## KICl4 (potassium tetrachloroiodate(III)) [I4/mcm]
G0W0 from r²SCAN (with r²SCAN's spin-orbit coupling added) results
theoretical direct QP gap (G₀W₀+SOC): 4.66 eV
theoretical energy of the minimum direct gap above Eg in G₀W₀ with SO coupling: 0.00 eV

## BaNiTe2 [P4/nmm]
r²SCAN+rVV10 results
net magnetization: 0.07 μB/atom

## Li2HgAl [P4/mmm]
r2SCAN results
ΔEf: -0.21 eV/atom

## calcite-type magnesium carbonate
HSE06 results
theoretical min. direct gap: 7.77 eV
theoretical density: 3.00 g/cm^3
formation energy with respect to competing phases: -124 meV per atom
measured: density 3.05 g/cm³ (magnesite, approximate specific gravity of mineral)

## Sr6Si2C [I4/m]
r2SCAN results
theoretical density: 3.42 g/cm^3
formation energy with respect to competing phases: 256 meV per atom
E_coh per atom: 3.16 eV/atom
Fermi-level density of states: 0.48 per eV per atom

## Y2MgSn2 [P4/mbm]
PBE results
theoretical density: 5.49 g/cm^3
formation energy with respect to competing phases: 15 meV per atom
E_coh per atom: 3.90 eV/atom
Fermi-level density of states: 0.37 per eV per atom

## ZrNI [R-3m]
r²SCAN+rVV10 results
proportion of κL due to wave-like phonon tunnelling at 300 K (Boltzmann equation, r2SCAN): 1 %
r2SCAN+vdW average phonon linewidth-to-frequency ratio at 300 K: 1.3 %
phonon mean free path at 50% cumulative lattice thermal conductivity at 300 K (BTE, r2SCAN): 70.7 nm
four-phonon (4ph) share of scattering among the phonons responsible for heat transport at 300 K from the Peierls–Boltzmann equation in r2SCAN: 5 %

## LaPtSn [P-62m]
r2SCAN results
theoretical Eg: 0.00 eV

## Heusler Ru2TaAl
r2SCAN results
theoretical density: 11.73 g/cm^3
formation energy with respect to competing phases: -205 meV per atom
E_coh per atom: 6.87 eV/atom
Fermi-level density of states: 0.01 per eV per atom

## monoclinic LiYO2
r²SCAN+rVV10 results
ΔEf: -3.19 eV/atom

## IrGa2 [Cmcm]
r2SCAN results
mean atomic volume: 15.3 Å³/atom
measured: volume 15.32 Å³/atom (diffraction)

## Li2ZrF6 [C2/c]
r2SCAN results
mean atomic volume: 10.7 Å³/atom
measured: Li2ZrF6 (P-31m): volume 11.12 Å³/atom (diffraction)

## YThS2 [R-3m]
PBEsol results
ΔEf: -2.04 eV/atom

## LaAu3In4 [P4/nmm]
r2SCAN results
mean atomic volume: 23.9 Å³/atom

## YRh2Zn3 [Cmm2], spin-paired calculation
r2SCAN results
theoretical density: 8.26 g/cm^3
E_coh per atom: 3.81 eV/atom
Fermi-level density of states: 0.425 per eV per atom

## Ga11P9Se2S [I212121]
r2SCAN results
smallest direct gap of the r2SCAN band structure underlying the model: 1.91 eV

## BiCl3 (bismuth trichloride) [P6_3/m]
r2SCAN results
theoretical density: 4.90 g/cm^3
formation energy with respect to competing phases: 27 meV per atom
E_coh per atom: 2.67 eV/atom
measured: BiCl3 (Pna21): density 4.75 g/cm³ (printed as specific gravity), cohesive energy 951.2 kJ/mol, or 2.465 eV per atom (298 K, enthalpy of atomisation at 298.15 K)

## SrCuSbOSe2 [P2_1/m]
r²SCAN+rVV10 results
mean atomic volume: 20.8 Å³/atom

## TaO(PO4) (tantalum oxide phosphate) [Imm2]
r2SCAN results
theoretical Eg: 3.96 eV

## PtCdGe [F-43m]
r²SCAN with spin-orbit coupling results
Fermi-surface-averaged spin splitting in r²SCAN: 232 meV

## CaMg2Pd [Cmcm]
r2SCAN results
solar-weighted absorptance of a planar surface: 24 %
quasi-static Q_LSPR (−ε1/ε2) at 633 nm: 1.89
spectral reflectance at 633 nm: 79 %
daylight transmittance at a film thickness of 10 nm: 46 %
ΔR between polarizations at 633 nm: 14 points
mean interband contribution to Im ε between 800 and 2500 nm: 33.3

## SnTaNF4 [P4]
r2SCAN results
net magnetization: 0.00 μB/atom

## LuCl3 [Fm-3m]
r2SCAN results
electronic contribution to the dielectric constant: 5.53

## Sr2Pd2GeP [P-6m2], wavelength: 633, thickness: 10
PBEsol, from the optical spectrum results
free-carrier plasma energy: 5.03 eV

## CsHBr2 [Immm]
r²SCAN+rVV10 results
net magnetization: 0.00 μB/atom

## SrIn3Ge [I4mm], compare: mixture
RPBE against the same mixture results
energy above the competing-phase mixture (RPBE): 51 meV per atom

## Ni2In-type barium dihydride
r²SCAN+rVV10 results
Brillouin figure (n⁷p²/ρv)_max: 571.9 10⁻⁹ m² s/kg
pressure coefficient of the mean refractive index: 20.50 10⁻³ per GPa
max. stress optical coefficient (SOC): 6.89 per TPa
maximum acousto-optical figure of merit n⁶p²/(ρv³) for longitudinal sound waves: 24.1 10⁻¹⁵ s³/kg

## Cs2Tl2V2O7 [P3m1]
r2SCAN results
theoretical density: 5.60 g/cm^3
formation energy with respect to competing phases: 48 meV per atom
E_coh per atom: 4.83 eV/atom

## ZrCl (zirconium(I) chloride) [P4/nmm]
r²SCAN+rVV10 results
ΔEf: -0.96 eV/atom
measured: ZrCl (R-3m): formation enthalpy -63 kcal/mol (single crystal, 298.15 K)

## Pb3Sn(CO3)4 [R3m]
HSE06 results
theoretical Eg: 4.21 eV

## NpS3 (neptunium trisulfide) [P2_1/m]
r2SCAN results
remark: the magnetic order is undecided
largest atom-resolved magnetic moment: 2.98 μ_B
magnetization: 0.35 T
energy advantage of parallel spin alignment over the best alternative arrangement: 0.0 meV per magnetic atom

## CaMg2Au [Pnma]
r²SCAN, from the optical spectrum results
free-carrier plasma energy: 2.82 eV